DFT results

Within PBEsol, rhombohedral BaTiO3 (+1% biaxial strain in the (0001) plane) is found to have an ε⊥ (normal to the (0001) plane) of -0.307 %.
Au4In [P-6m2, hexagonal] was studied in PET-OMat-S (machine-learned potential) (remark: doubtful: it relaxed to a cell whose proportions differ from the given one's by over 8%), where its volume per atom equals 19.4 Å^3/atom.
Within r2SCAN, Ni3Sn2Bi2 [C2/m, monoclinic] is found to have a volume per atom of 19.3 Å^3/atom.
FePt2Ni5 [P4/mmm] (-0.75% biaxial strain in the (001) plane) was studied in EAM (force field), where its strain energy Es equals 0.728 meV atom⁻¹ and its mean in-plane stress σ∥ (positive = tensile) equals -1.357 GPa.
Within HSEsol, a sheet of WSeS (remark: doubtful) is found to have a valence band maximum below the vacuum level of 5.53 eV.
Within HSE06@PBE, Al2Se3 [C2/m, monoclinic] is found to have a theoretical VBM–CBM gap of 1.63 eV. Experiment gives Al2Se3 (α) a band gap of 3.1 eV.
Within PBEsol, low cristobalite (SiO2) (remark: doubtful) is found to have a volume per atom of 15.0 Å^3/atom. When it is measured, the volume is 14.40 Å³/atom (338 K, diffraction).
Within LDA, ReBiO4 [Cmcm, orthorhombic] (remark: doubtful) is found to have a volume per atom of 13.1 Å^3/atom. When it is measured, the volume is 13.20 Å³/atom (diffraction).
Within HSE06+D3(BJ), RbAgI2 [P-3m1] is found to have a theoretical VBM–CBM gap of 3.38 eV.
HfSiC2 [P63mc] was studied in PET-OMat-S (machine-learned potential), where its stiffness matrix element C44 equals 22.00 GPa.
cubic perovskite RbZnF3 [Pm-3m] (+2% biaxial strain in the (110) plane) was studied in PBE, where its theoretical VBM–CBM gap equals 3.52 eV.
Within GFN1-xTB (tight binding), ordered Hf0.25Ti0.75O2 [C2/m, monoclinic] (+3% biaxial strain in the (100) plane, other dimensions held) is found to have a strain energy Es of 16.97 meV atom⁻¹ and a mean in-plane stress σ∥ (positive = tensile) of 8.722 GPa.
ordered Sn0.5Ge0.5S1.5Se0.5 [P1, triclinic] was studied in rSCAN, where its volume per atom equals 27.5 Å^3/atom.
ordered Cd0.5Zn0.5Ga2O4 [F-43m, cubic] (-1.2% biaxial strain in the (110) plane) was studied in PBEsol, where its theoretical density equals 6.399 g/cm³, its mean nearest-neighbour distance equals 1.991 Å, its smallest first-neighbour distance of gallium equals 1.971 Å, its longest Ga bond length in the first coordination shell equals 2.033 Å and its ε⊥ (normal to the (110) plane) equals 1.121 %.
Within PW91, InGaAl2NAs3 [Amm2, orthorhombic] (remark: doubtful: it includes the strain energy of another functional's geometry) is found to have a formation energy of -0.22 eV per atom.
InBSb2 [R3m] was studied in LDA, where its formation energy equals 0.44 eV per atom.
Within rev-vdW-DF2, MgSn3O4 [P4mm, tetragonal] (at 0.5 GPa) is found to have a lattice parameter a of 3.865 Å, a c lattice constant of 9.360 Å, a theoretical density of 5.278 g/cm³, a mean nearest-neighbour distance of 2.145 Å, a smallest first-neighbour distance of oxygen of 1.985 Å and a longest O bond length in the first coordination shell of 2.271 Å.
tetradymite-type Sb2SeTe2 [R-3m, rhombohedral] (+0.75% uniaxial strain along [11-20]) was studied in PBE+D3(BJ), where its average transverse strain equals -0.255 %.
Within PBEsol+D3(BJ), CuAu-ordered GaAlAs2 [P-4m2] is found to have a theoretical direct gap Eg,dir of 1.156 eV.
hexagonal NiTe (-0.5% biaxial strain in the (0001) plane) was studied in PBEsol, where its lattice parameter a equals 3.953 Å, its c lattice constant equals 5.198 Å, its theoretical density equals 8.794 g/cm³, its mean nearest-neighbour distance equals 2.613 Å, its smallest first-neighbour distance of nickel equals 2.599 Å and its longest Ni bond length in the first coordination shell equals 2.626 Å. Experiment gives unstrained NiTe (NiAs type, P63/mmc) a density of 8.08 g/cm³ (powder, pycnometry). Experiment gives unstrained NiTe (P63/mmc) a = 3.941, c = 5.363 Å (room-temperature powder XRD).
Within r2SCAN, AlBAs2 [R3m] is found to have a volume per atom of 18.3 Å^3/atom.
C15 ZrMo2 (+1.6% biaxial strain in the (001) plane) was studied in PBEsol, where its density of states within about 0.2 eV of the Fermi energy equals 0.559 states/eV per atom, its strain energy Es equals 6.880 meV atom⁻¹ and its mean in-plane stress σ∥ (positive = tensile) equals 3.713 GPa.
ordered YGa0.5Al0.5N2 [Imma, orthorhombic] (Imma order with 62% unlike pairs) was studied in TPSS (remark: doubtful: it includes the strain energy of another functional's geometry), where its formation energy equals -1.03 eV per atom.
Within r²SCAN+D3(BJ), W4SeTe7 [Pm] is found to have a smallest first-neighbour distance of tungsten of 2.638 Å and a longest W bond length in the first coordination shell of 2.876 Å.
Within PET-OMAD-S (machine-learned potential), Ge2Bi2Te5 [Cm] (-2% biaxial strain in the (010) plane) is found to have a volume per atom of 30.1 Å^3/atom.
Within LAK, CaCoNiAs2 [I-4m2] (+2% biaxial strain in the (110) plane) is found to have a net magnetization of 0.37 μ_B/atom.
Within SevenNet-l3i5 (machine-learned potential), Zn3SeTe2 [Cmc21, orthorhombic] (remark: without LO-TO splitting) is found to have a highest phonon wavenumber at q = 0 (without LO–TO splitting) of 194 cm-1.
wurtzite SiGe [P63mc] (+1.2% biaxial strain in the (11-20) plane) was studied in PET-OMAD-S (machine-learned potential) (remark: without LO-TO splitting), where its highest phonon wavenumber at q = 0 (without LO–TO splitting) equals 394 cm-1. In experiments on Si0.5Ge0.5 (diamond-type random alloy, Fd-3m), the highest zone-centre phonon is 490 cm⁻¹ (film, 300 K, Raman scattering).
Within LDA, WMoTe4 [P-6m2] (remark: doubtful) is found to have a hole effective mass mh* harmonically averaged over directions of 1.426 m_0.
SrCaVO4 [I4mm, tetragonal] (-0.8% uniaxial strain along [001]) was studied in SevenNet-0 (machine-learned potential), where its strain energy Es equals 0.294 meV atom⁻¹ and its uniaxial stress (tension positive) equals -0.810 GPa.
Hf2Ge [I4/mcm, tetragonal] (-1.5% biaxial strain in the (100) plane) was studied in PBEsol, where its volume per atom equals 18.3 Å^3/atom.
NaLi2F3 [Immm, orthorhombic] (at 6 GPa) was studied in HSE06@PBE, where its theoretical VBM–CBM gap equals 10.42 eV.